Simulation summary

Within DFT-HSE06, Ba₂UP₂O₁₀ (#12) (+2.25% biaxial strain in the (100) plane) is found to have a cell length a of 12.45 Å, a lattice parameter b of 5.627 Å, a cell length c of 7.201 Å, a crystal density of 4.969 g cm⁻³, a mean nearest-neighbor separation of 1.726 Å and a shortest bond length from Ba to its first coordination sphere of 2.620 Å. Experimentally, Ba2UP2O10 (C2/m) has a = 12.602, b = 5.388, c = 6.953 Å (293 K, X-ray diffraction, on the paper's own axes). Within DFT-r2SCAN, AlIn₂Sb₃ (#44) is found to have a cell length a of 5.977 Å, a crystal density of 6.425 g cm⁻³ and a mean nearest-neighbor separation of 2.924 Å. CdI2-type FeBr₂ (spins parallel) was studied in rVV10, where its cell length a equals 3.747 Å, its cell length c equals 6.175 Å, its crystal density equals 4.769 g cm⁻³ and its mean nearest-neighbor separation equals 2.639 Å. As measured, FeBr2 (CdI2 type, P-3m1) has a = 3.74, c = 6.17 Å. As measured, FeBr2 (P-3m1) has a density of 4.636 g/cm³ (298 K). TaNbO5 (Immm) was studied in DFT-r2SCAN, where its cell length a equals 3.839 Å, its lattice parameter b equals 7.722 Å, its cell length c equals 13.07 Å, its crystal density equals 6.066 g cm⁻³ and its mean nearest-neighbor separation equals 1.931 Å. Na₂Pd₃O₄ (#71) was studied in DFT-r2SCAN, where its cell length a equals 3.059 Å, its lattice parameter b equals 5.467 Å, its cell length c equals 13.11 Å, its crystal density equals 6.503 g cm⁻³ and its mean nearest-neighbor separation equals 2.113 Å. Experimentally, it has a density of 6.49 g/cm³ (orthorhombic, X-ray density, X-ray diffraction). Within DFT-PBEsol, CaZn (#221) is found to have a cell length a of 3.613 Å, a crystal density of 3.714 g cm⁻³ and a mean nearest-neighbor separation of 3.129 Å. In the lab, CaZn (CrB type, Cmcm) shows a density of 3.23 g/cm³ (X-ray density, X-ray diffraction). Within DFT-HSE06, Sr2TaNO3 (Immm) (at 6 GPa) is found to have a cell length a of 3.957 Å, a lattice parameter b of 4.007 Å, a cell length c of 12.48 Å, a crystal density of 7.021 g cm⁻³, a mean nearest-neighbor separation of 2.115 Å and a shortest bond length from Sr to its first coordination sphere of 2.406 Å. Fe₄Pt₅Ni (#123) was studied in DFT-r2SCAN, where its cell length a equals 2.727 Å, its cell length c equals 18.50 Å, its crystal density equals 15.18 g cm⁻³, its mean nearest-neighbor separation equals 2.668 Å, its shortest bond length from Pt to its first coordination sphere equals 2.642 Å and its longest Pt bond length in the first coordination shell equals 2.727 Å. RbCuMnTe₂ (#119) (+1.2% uniaxial strain along [001]) was studied in DFT-HSE06, where its cell length a equals 4.402 Å, its cell length c equals 15.62 Å, its crystal density equals 5.039 g cm⁻³, its mean nearest-neighbor separation equals 2.966 Å, its shortest bond length from Mn to its first coordination sphere equals 2.745 Å and its longest Mn bond length in the first coordination shell equals 3.113 Å. Within DFT-HSE06, CdAl2O4 (Imma) is found to have a cell length a of 5.795 Å, a lattice parameter b of 6.036 Å, a cell length c of 8.421 Å, a crystal density of 5.195 g cm⁻³, a mean nearest-neighbor separation of 1.881 Å and a shortest bond length from Al to its first coordination sphere of 1.785 Å. Ag3Cu3Pt (Cmcm) (-0.5% biaxial strain in the (100) plane) was studied in DFT-r2SCAN, where its cell length a equals 3.985 Å, its lattice parameter b equals 25.87 Å, its cell length c equals 3.935 Å, its crystal density equals 11.61 g cm⁻³, its mean nearest-neighbor separation equals 2.625 Å and its shortest bond length from Cu to its first coordination sphere equals 2.450 Å. Within DFT-r2SCAN, AlNb₄Mo₅ (#123) is found to have a cell length a of 3.271 Å, a cell length c of 15.40 Å, a crystal density of 8.851 g cm⁻³ and a mean nearest-neighbor separation of 2.766 Å. Within DFT-PBEsol, NbSn₂PtTe₇Se (#6) (-1.5% uniaxial strain along [001]) is found to have a cell length a of 5.790 Å, a lattice parameter b of 8.051 Å, a cell length c of 7.171 Å, a crystal density of 7.439 g cm⁻³, a mean nearest-neighbor separation of 2.696 Å and a shortest bond length from Sn to its first coordination sphere of 2.757 Å. RhAg₃Cu₄ (#10) was studied in DFT-r2SCAN, where its cell length a equals 4.713 Å, its lattice parameter b equals 2.705 Å, its cell length c equals 8.932 Å, its crystal density equals 10.07 g cm⁻³, its mean nearest-neighbor separation equals 2.627 Å and its β angle of the conventional unit cell equals 99.61 degrees. Within DFT-PBEsol, Hf2Zr2CrN5 (Immm) (no spin) is found to have a cell length a of 3.153 Å, a lattice parameter b of 4.471 Å, a cell length c of 15.57 Å, a crystal density of 10.01 g cm⁻³ and a mean nearest-neighbor separation of 2.192 Å. Hf3Zr3GaBi2 (P-62m) was studied in DFT-r2SCAN, where its cell length a equals 7.622 Å, its cell length c equals 3.987 Å, its crystal density equals 10.73 g cm⁻³, its mean nearest-neighbor separation equals 2.857 Å, its shortest bond length from Hf to its first coordination sphere equals 2.683 Å and its longest Hf bond length in the first coordination shell equals 3.456 Å. TaAg8 (I4/mmm) was studied in DFT-r2SCAN, where its cell length a equals 10.46 Å, its cell length c equals 2.882 Å, its crystal density equals 11.00 g cm⁻³, its mean nearest-neighbor separation equals 2.848 Å, its shortest bond length from Ag to its first coordination sphere equals 2.838 Å and its longest Ag bond length in the first coordination shell equals 2.882 Å. C14H16Cl2N2O6 (P-1) (at 0.5 GPa) was studied in r2SCAN+D3(BJ), where its cell length a equals 4.904 Å, its lattice parameter b equals 7.016 Å, its cell length c equals 11.63 Å, its crystal density equals 1.736 g cm⁻³, its mean nearest-neighbor separation equals 1.162 Å and its shortest bond length from H to its first coordination sphere equals 1.019 Å. Experiment gives C14H16Cl2N2O6 (P-1) a = 4.966, b = 7.477, c = 11.845 Å (single crystal, 180 K, single-crystal X-ray diffraction, on the paper's own axes). Within DFT-r2SCAN, Mn₂CoGe (#216) (at 4 GPa) (remark: doubtful) is found to have a cell length a of 5.737 Å, a crystal density of 8.493 g cm⁻³, a mean nearest-neighbor separation of 2.484 Å, a shortest bond length from Co to its first coordination sphere of 2.484 Å and a longest Co bond length in the first coordination shell of 2.484 Å. In the lab, Mn2CoGe (F-43m) at ambient pressure shows a = 5.8 Å (polycrystal, powder XRD). Cr₃Au₅ (#65) (+3% biaxial strain in the (001) plane) was studied in DFT-PBEsol (remark: not the ground state), where its cell length a equals 7.436 Å, its lattice parameter b equals 8.697 Å, its cell length c equals 4.122 Å, its crystal density equals 14.21 g cm⁻³, its mean nearest-neighbor separation equals 2.746 Å and its shortest bond length from Cr to its first coordination sphere equals 2.665 Å. Pb2TiO4 (I4/mmm) was studied in DFT-HSE06, where its cell length a equals 3.896 Å, its cell length c equals 12.88 Å, its crystal density equals 8.941 g cm⁻³, its mean nearest-neighbor separation equals 2.128 Å, its shortest bond length from O to its first coordination sphere equals 1.948 Å and its longest O bond length in the first coordination shell equals 1.979 Å. Within DFT-r2SCAN, Mg3La4Ag (P4/mmm) is found to have a cell length a of 3.949 Å, a cell length c of 15.58 Å, a crystal density of 5.035 g cm⁻³ and a mean nearest-neighbor separation of 3.379 Å. LaLiCdAs2 (P3m1) (+0.75% biaxial strain in the (0001) plane) was studied in DFT-HSE06, where its cell length a equals 4.438 Å, its cell length c equals 7.097 Å, its crystal density equals 5.599 g cm⁻³, its mean nearest-neighbor separation equals 2.768 Å, its shortest bond length from Li to its first coordination sphere equals 2.711 Å and its longest Li bond length in the first coordination shell equals 3.121 Å. Within DFT-r2SCAN, Co6NiTa2V2 (P3m1) is found to have a cell length a of 3.977 Å, a cell length c of 9.839 Å, a crystal density of 10.79 g cm⁻³, a mean nearest-neighbor separation of 2.366 Å, a shortest bond length from Co to its first coordination sphere of 2.295 Å and a longest Co bond length in the first coordination shell of 2.747 Å. Within DFT-r2SCAN, TaNbSn₄ (#97) is found to have a cell length a of 6.951 Å, a cell length c of 5.554 Å, a crystal density of 9.264 g cm⁻³, a mean nearest-neighbor separation of 2.899 Å, a shortest bond length from Sn to its first coordination sphere of 2.960 Å and a longest Sn bond length in the first coordination shell of 3.696 Å. Within r2SCAN+rVV10, InAl₃STe₅ (#8) (at 3 GPa) is found to have a cell length a of 19.50 Å, a lattice parameter b of 4.055 Å, a cell length c of 6.965 Å, a crystal density of 5.275 g cm⁻³, a mean nearest-neighbor separation of 2.534 Å and a shortest bond length from In to its first coordination sphere of 2.768 Å. Within DFT-r2SCAN, HfZr3Mo2Si4 (Amm2) (+2% biaxial strain in the (001) plane) is found to have a cell length a of 3.862 Å, a lattice parameter b of 9.669 Å, a cell length c of 9.351 Å, a crystal density of 7.196 g cm⁻³, a mean nearest-neighbor separation of 2.572 Å and a shortest bond length from Si to its first coordination sphere of 2.409 Å. C₁₆Co₃CrNO₁₄ (#11) (at 6 GPa) was studied in r2SCAN+rVV10, where its cell length a equals 8.018 Å, its lattice parameter b equals 9.610 Å, its cell length c equals 10.81 Å, its crystal density equals 2.628 g cm⁻³, its mean nearest-neighbor separation equals 1.219 Å and its shortest bond length from Co to its first coordination sphere equals 1.733 Å. Within DFT-r2SCAN, In5P4Sb (I-4m2) (+1.5% uniaxial strain along [001]) is found to have a cell length a of 4.248 Å, a cell length c of 30.57 Å, a crystal density of 4.934 g cm⁻³, a mean nearest-neighbor separation of 2.599 Å, a shortest bond length from Sb to its first coordination sphere of 2.775 Å and a longest Sb bond length in the first coordination shell of 2.775 Å. C₄H₁₆Cl₄FeN₂ (#14) (at 1 GPa) was studied in r2SCAN+D3(BJ), where its cell length a equals 7.552 Å, its lattice parameter b equals 10.84 Å, its cell length c equals 15.07 Å, its crystal density equals 1.726 g cm⁻³, its mean nearest-neighbor separation equals 1.281 Å and its shortest bond length from Fe to its first coordination sphere equals 2.266 Å. NbRu₅Al₄ (#123) was studied in DFT-r2SCAN, where its cell length a equals 3.045 Å, its cell length c equals 14.94 Å, its crystal density equals 8.466 g cm⁻³, its mean nearest-neighbor separation equals 2.604 Å, its shortest bond length from Al to its first coordination sphere equals 2.564 Å and its longest Al bond length in the first coordination shell equals 3.125 Å. Within DFT-r2SCAN, YHf₂Al₄ (#139) is found to have a cell length a of 6.989 Å, a cell length c of 5.750 Å, a crystal density of 6.548 g cm⁻³, a mean nearest-neighbor separation of 2.797 Å, a shortest bond length from Y to its first coordination sphere of 3.034 Å and a longest Y bond length in the first coordination shell of 3.034 Å.